Simulation summary

| Formula | Space group | System | observed | Theory | Remark | Result |
|---|---|---|---|---|---|---|
| ZrIBr | Cm | temperature: 900, bands: hse06, carriers: holes, doping: 19 | - | strained cells' stresses (r²SCAN) | - | longitudinal modulus used as AMSET input 37 GPa |
| Na3IrB | P1 | - | - | r²SCAN | the magnetic order is undecided | largest local moment 0.12 Bohr magnetons; saturation magnetisation μ_0M_s 0.00 T; magnitude of the spin polarisation of the Fermi-level density of states 5 %; min(E_non-FM) − EFM 4 meV per magnetic atom |
| Ra₆TmAcB₆O₁₈ | R3̄ | temperature: 300 | - | r²SCAN | - | κph ∥ c (300 K, BTE, r2SCAN) 0.78 W/(m K) |
| ordered Mg₀.₈Cd₀.₂Se | P3m1 | - | - | r²SCAN+rVV10 | - | average volume per atom 26.5 Å³/atom |
| CdAu₂Pd₃ | Cmmm | - | - | r²SCAN | - | heat of formation -0.27 eV/atom |
| Mg₃As₂I₁₂ | P3̄ | - | - | r²SCAN with independent particles and HSE06's gap, where absorption reaches 1 per μm | by direct transitions alone, 0.09 eV above the indirect gap | photon energy at α = 1 × 10⁴ cm⁻¹ 3.32 eV |
| LiNa₂P₇ | P1̄ | temperature: 300 | - | Boltzmann equation in r²SCAN | - | κl,avg at T = 300 K (r²SCAN) 0.68 W/(m K); minimum principal component of κph(300 K) from the BTE at the r²SCAN level 0.49 W/(m K); r2SCAN Boltzmann-transport lattice thermal conductivity anisotropy (highest/lowest direction) at 300 K 1.73; average relative linewidth ⟨Γ/ω⟩ at 300 K from the r2SCAN phonon Boltzmann equation 6.00 %; off-diagonal share of the lattice thermal conductivity at 300 K from r2SCAN Boltzmann transport 24.00 % |
| Nb₄SnBa₆O₁₈ | R3̄m | - | - | r²SCAN | - | compression modulus 127 GPa |
| TiMg₂O₃ | P1̄ | - | - | r²SCAN | - | density 4.07 g/cc; formation energy ΔEcp relative to the most competing phases 52 meV atom⁻¹; E_coh 5.64 eV/atom |
| Sn3Ge4Si | R3m | - | - | r²SCAN+rVV10 | - | density 5.28 g/cc; formation energy ΔEcp relative to the most competing phases 69 meV atom⁻¹; E_coh 3.86 eV/atom; N(EF) 0.02 per eV per atom |
| Sc2TiO5 | Cmc21 | (023) surface | - | r²SCAN | - | surface energy σ 1.05 J m-2 |
| GaZnGeN₃ | C222 | - | GaZnGeN3 (alloy, P63mc): band gap 3.03 eV (diffuse reflectance) | HISS | - | HISS-predicted energy gap 3.56 eV; theoretical HISS minimum direct gap minus fundamental gap 0.00 eV |
| WC-type MoN | P6̄m2 | - | - | r²SCAN+rVV10 | - | intermediate-to-maximum principal plasma frequency ratio 0.86; α_sol (flat surface) 33 %; daylight transmittance at a film thickness of 10 nm 54 %; negative of the ratio of the real to the imaginary part of the permittivity at 633 nm 1.31; reflectivity at 633 nm 65 %; variation of reflectance R with polarisation at 633 nm 23 points |
| Hg₂SO₄ | P2/c | - | - | r²SCAN+rVV10 | - | shear elastic modulus 16 GPa; Young's modulus 44 GPa |
| ThC₂N₄ | Fddd | - | - | r²SCAN | - | heat of formation -0.84 eV/atom |
| Sn₂PbTeSe₂ | Pnma | temperature: 300 | - | r²SCAN+rVV10 | - | κph ∥ c (300 K, BTE, r2SCAN) 0.67 W/(m K) |
| Al₂PtAgO₄ | P2/m | - | - | r²SCAN | - | shear elastic modulus 92 GPa; Young's modulus 238 GPa |
| AlMoGe₂ | P4₂nm | - | - | r²SCAN | - | density 5.87 g/cc; E_coh 4.23 eV/atom; N(EF) 0.071 per eV per atom |
| BaGa2O4 | Pna21 | (010) surface | - | r²SCAN | - | surface energy σ 0.89 J m-2 |
| Pd₃WTa₄Se | P4/nmm | compare: mixture | - | BEEF-vdW against the same mixture relaxed again | - | BEEF-vdW energy relative to the mixture of competing phases 35 meV atom⁻¹ |
| SrClF₃ | P6̄m2 | - | - | PBE0, of the electrons alone, at long wavelengths | - | linear birefringence 0.228; index of refraction (n) 1.482 |
| LiBe2AlS4 | Pmn21 | - | - | r²SCAN | - | compression modulus 72 GPa |
| SrBeSiO₇B₂ | R3 | - | - | r²SCAN | - | heat of formation -2.87 eV/atom |
| Mg₂BaSb₂ | P3̄m1 | - | - | r²SCAN | - | heat of formation -0.97 eV/atom |